Computed values

crystal	symmetry	system	theory	remark	result	observed
Ge2 Si3	No. 15	-	DFT (PBEsol)	-	volume 21 Å³/atom	-
Sc4RuRh2Sn	R-3m	neutral Sc-on-Ru antisite, 32-atom cell	DFT-LDA	-	density of states within about 0.4 eV of the Fermi level 0.707 states/eV per atom	-
Co1 F6 Pt1	No. 148	-	PBEsol+SOC	-	largest spin moment on one atom 2.637 μB; largest orbital moment on one atom, in size 0.105 μB	-
seligmannite (CuPbAsS₃)	-	neutral arsenic-on-sulfur antisite defect (AsS) (site 4 of 4), 24-atom supercell, referenced to the pure elements	r2SCAN meta-GGA	-	formation energy 1.6 eV	-
Cr1 Ti2 Zn1	No. 123	-	DFT (PBEsol)	-	volume 14 Å³/atom	-
Al4 Ir1 Rh1	No. 123	ruthenium substitutional on rhodium (RuRh), sublattice concentration 1/4	DFT-LDA	doubtful: it includes the strain energy of another functional's geometry	substitution energy 0.5 eV	-
Al1 Co4 Ir2 Ti1	No. 25	-	PBEsol+DMFT	-	largest lasting moment of a d shell in the paramagnet 0.777 μB; largest instantaneous moment of a d shell 1.579 μB; mass enhancement of the quasiparticles 1.745	-
Sc3Ir2Zn	P4/mmm	neutral Ir-on-Sc antisite (14-fold site), 24-atom cell, from the pure elements	r2SCAN meta-GGA	-	formation energy 1.7 eV	-
La2 Mg4 Pd1 Pt1	No. 38	(010) face, 6.4 Å thin film	WC	doubtful: it includes the strain energy of another functional's geometry	surface energy 1.2 J/m2	-
Au1 Cu1 Sn3	No. 2	(110) face, 7.6 Å thin film	DFT (PBEsol)	-	work function 4.2 eV	-
Mo3 Te4	No. 148	chlorine substitutional on tellurium (ClTe) (3-fold site), sublattice concentration 1/16	DFT-LDA	doubtful: it includes the strain energy of another functional's geometry	substitution energy -1.5 eV	-
Au1 La1 O3	No. 11	-	HSE06 hybrid DFT	-	shortest distance between two atoms 1.988 Å	-
Ge1 Ni2 Si1 Ta2	No. 26	-	DFT (PBEsol)	without LO-TO splitting	highest zone-center phonon frequency 425 cm-1	-
Co5 Hf4 Y1	No. 123	(101) face, 9.2 Å thin film	r2SCAN meta-GGA	-	density of states within about 0.2 eV of the Fermi level 0.416 states/eV per atom; spin polarisation near the Fermi level 38.07 %; largest spin moment on one atom 1.510 μB	-
Ti6RhCu	I4/mmm	(100) surface, 6.4 Å film	DFT (PBEsol)	-	density of states within about 0.2 eV of the Fermi level 1.542 states/eV per atom	-
Al2 Ga6 N1 P7	No. 8	-	r2SCAN meta-GGA	-	lattice constant a 6.566 Å; lattice constant b 3.790 Å; lattice constant c 24.80 Å	-
Ag2 Ba1 Hf1 Se4	No. 23	(100) face, 10.0 Å thin film	SCAN	-	electron affinity 4.8 eV	-
Pd3 Sb2	No. 72	(010) face, 5.4 Å thin film	r2SCAN meta-GGA	-	work function 4.3 eV	-
SrHN	Cmcm	(001) surface, 8.1 Å film	r2SCAN meta-GGA	-	ionization energy 2.6 eV	-
TiS	I41md	-	r²SCAN+D3(BJ)-ATM	-	volume 15 Å³/atom	TiS (R-3m): volume 14.86 Å³/atom (diffraction)
Hf1 S8 Sn2 Zr1	-	film with its surfaces parallel to the (100) planes, approximately 12 Å thick, with Se on the outermost S sites	DFT (PBEsol)	-	electron affinity 5.5 eV	-
BaCuZnAl	R3m	neutral H interstitial, 32-atom cell	optB88-vdW	-	density of states within about 0.4 eV of the Fermi level 0.501 states/eV per atom	-
Pd2Au2Cu	C2/m	-	r2SCAN meta-GGA	-	formation energy -0.1 eV/atom	-
Ag4 Se4 Ti1	No. 82	-	M08-SO	-	theoretical widest gap near the Fermi level 3.847 eV; theoretical gap between filled and empty levels 3.847 eV	-